cubic strontium titanium oxide (Pm-3m, No. 221), Bi on the Ti site, 1 in every 8 substituted by hybrid DFT (HSE06) (remark: doubtful: the k-mesh, or the interpolation on it, may be too coarse) => calculated largest spacing between adjacent energy levels near the Fermi level 1.536 eV, net μ_spin per cell 0.000 μ_B, largest on-site spin moment 0.000 μ_B [measured: undoped SrTiO3 (Pm-3m): band gap 3.1 eV (powder, diffuse reflectance)]
Mg4SnSiO8 (F-43m, No. 216), neutral O monovacancy (next to 1 Si), simulation box of 28 atoms by DFT (PBE) (remark: doubtful) => calculated largest spacing between adjacent energy levels near the Fermi level 1.189 eV